Computed values

crystal, space group, system, theory, remark, result, observed
InGaNAs, "R3m, no. 160", "neutral In vacancy, 28-site supercell", r2SCAN meta-GGA, doubtful, density of states N(E) averaged over approximately EF ± 0.4 eV 0.264 states/eV per atom, -
YLuB4C4, "P4/m, no. 83", "neutral C vacancy, 40-site supercell", DFT (PBEsol), -, density of states N(E) averaged over approximately EF ± 0.4 eV 0.172 states/eV per atom, -
Sn3CGe2, F222, -, PBEsol+D3, -, density of states N(E) averaged over approximately EF ± 0.4 eV 0.173 states/eV per atom, -
half-Heusler NiMnSb, -, -, r2SCAN meta-GGA, -, density of states N(E) averaged over approximately EF ± 0.4 eV 0.288 states/eV per atom; electron spin polarization in an energy window around EF 55.85 %; maximum spin magnetic moment on a single atom 3.948 μB, "ordered moment = 3.79 μB (for Mn, at 15 K, by polarised neutron scattering)"
Ga5P2Bi3, "Imm2, no. 44", "Si at the Ga position (next to 4 Bi), 10% Si-doped", DFT-LDA, -, density of states N(E) averaged over approximately EF ± 0.4 eV 0.175 states/eV per atom, -
B6N3Sb2P, "P31m, no. 157", -, PBE+rVV10L, -, density of states N(E) averaged over approximately EF ± 0.4 eV 0.154 states/eV per atom, -
B2 AgY, -, "neutral Y-on-Ag antisite defect, 32-site supercell", DFT-LDA, -, density of states N(E) averaged over approximately EF ± 0.4 eV 1.016 states/eV per atom, -
Ga3AsSb2, P3m1, "Ge substituting for Sb (site 1 of 2), under +3% of biaxial strain in the (0001) plane ({111} on the underlying cubic axes), 1 in 8", DFT (PBE), -, density of states N(E) averaged over approximately EF ± 0.4 eV 0.153 states/eV per atom, -
Si4Ge3C, P-43m, "neutral Ge-on-C antisite, 64-atom cell", GFN1-xTB (tight binding), -, density of states N(E) averaged over approximately EF ± 0.4 eV 0.148 states/eV per atom, -
Nb3S4, "P63/m, no. 176", "Se at the S position (6-fold site), site fraction 1/16", DFT (PBE), doubtful, density of states N(E) averaged over approximately EF ± 0.4 eV 0.383 states/eV per atom, -
ordered W0.5Mo0.5Al5, "P312, no. 149", "neutral Al vacancy (site 5 of 5), 36-site supercell", DFT (PBEsol), -, density of states N(E) averaged over approximately EF ± 0.4 eV 0.282 states/eV per atom, -
MgCd, P3m1, under +1.5% of biaxial strain in the (0001) plane, WC, -, density of states N(E) averaged over approximately EF ± 0.4 eV 0.374 states/eV per atom, -
L12 TaCo3, -, "neutral Ta vacancy, 32-site supercell", DFT (PBEsol), -, density of states N(E) averaged over approximately EF ± 0.4 eV 1.075 states/eV per atom; electron spin polarization in an energy window around EF -44.88 %; net μ_spin per cell 17.45 μB; maximum spin magnetic moment on a single atom 1.065 μB, -
TaMo, Cmmm, "neutral Ta vacancy, 32-atom cell", DFT (PBEsol), -, density of states N(E) averaged over approximately EF ± 0.4 eV 0.751 states/eV per atom, -
Mg5Au, "R32, no. 155", "Ag at the Au position, site fraction 1/4", DFT (PBEsol), doubtful, density of states N(E) averaged over approximately EF ± 0.4 eV 0.342 states/eV per atom, -
Al6N5P, "P3m1, no. 156", "neutral Li at an interstitial site, 36-site supercell", r2SCAN+rVV10, -, density of states N(E) averaged over approximately EF ± 0.4 eV 0.129 states/eV per atom, -
tetragonal yttrium dicarbide, -, "neutral C vacancy, 24-site supercell", r2SCAN meta-GGA, -, density of states N(E) averaged over approximately EF ± 0.4 eV 0.235 states/eV per atom, -
Ge2SiC, "P3m1, no. 156", "neutral interstitial Si, 36-site supercell", SCAN, -, density of states N(E) averaged over approximately EF ± 0.4 eV 0.180 states/eV per atom, -
Hf2AuCuSi4, "P-4m2, no. 115", -, DFT (PBEsol), doubtful, density of states N(E) averaged over approximately EF ± 0.4 eV 0.355 states/eV per atom, -
collapsed tetragonal CaFe2As2, I4/mmm, -, DFT (PBEsol), -, density of states N(E) averaged over approximately EF ± 0.4 eV 0.624 states/eV per atom, -
ordered Hf0.5Ti0.5Si2, "F222, no. 22", "Nb at the Hf position, site fraction 1/6", r2SCAN meta-GGA, -, density of states N(E) averaged over approximately EF ± 0.4 eV 0.304 states/eV per atom, -
ordered Si1.5Ge0.5C, "P3m1, no. 156", "neutral interstitial Si, 24-site supercell", DFT-LDA, -, density of states N(E) averaged over approximately EF ± 0.4 eV 0.197 states/eV per atom, -
RhCuAl2, "P4/mmm, no. 123", -, rSCAN, -, density of states N(E) averaged over approximately EF ± 0.4 eV 0.313 states/eV per atom, -
NbW3, "Fm-3m, no. 225", -, DFT (PBE), -, density of states N(E) averaged over approximately EF ± 0.4 eV 0.415 states/eV per atom; arithmetic mean of the Voigt and Reuss shear moduli 118.9 GPa; VRH-averaged elastic modulus E 311.1 GPa; maximum phonon frequency at Γ (simulation cell) 239.8 cm⁻¹; free-carrier plasma energy averaged over all directions 7.170 eV; direction-averaged ρλ 8.641 10⁻¹⁶ Ω m², -
Fe4N (tetrairon mononitride), "Pm-3m, no. 221", "O at the N position, 12.5% O-doped", DFT (PBE), -, density of states N(E) averaged over approximately EF ± 0.4 eV 0.945 states/eV per atom; electron spin polarization in an energy window around EF -49.66 %; net μ_spin per cell 78.36 μB; maximum spin magnetic moment on a single atom 2.908 μB, -
B1 zirconium(III) nitride, -, -, DFT (PBE), -, density of states N(E) averaged over approximately EF ± 0.4 eV 0.299 states/eV per atom, -
Si4GeC3, P-43m, "neutral Ge interstitial, 32-atom cell", DFT-LDA, -, density of states N(E) averaged over approximately EF ± 0.4 eV 0.101 states/eV per atom, -
Cd3SeTe2, "C2, no. 5", "neutral Se-on-Te antisite defect, 24-site supercell", r2SCAN meta-GGA, "doubtful: the average over energy may be far from the value at the Fermi level itself, and can even change the other way", density of states N(E) averaged over approximately EF ± 0.4 eV 0.005 states/eV per atom, -
Mo2CuNiAl8, "P4/mmm, no. 123", "Si at the Al position, site fraction 1/16", DFT (PBEsol), -, density of states N(E) averaged over approximately EF ± 0.4 eV 0.199 states/eV per atom, -
Zr3CN2, P-3m1, "neutral N-on-C antisite, 24-atom cell", AM05, -, density of states N(E) averaged over approximately EF ± 0.4 eV 0.298 states/eV per atom, -
Li2AgIn2, "R3m, no. 160", "neutral Li-on-Ag antisite defect, 35-site supercell", r2SCAN meta-GGA, -, density of states N(E) averaged over approximately EF ± 0.4 eV 0.200 states/eV per atom, -
GdNi5, "P6/mmm, no. 191", -, rSCAN, -, density of states N(E) averaged over approximately EF ± 0.4 eV 0.896 states/eV per atom; electron spin polarization in an energy window around EF -43.03 %; maximum spin magnetic moment on a single atom 6.738 μB, -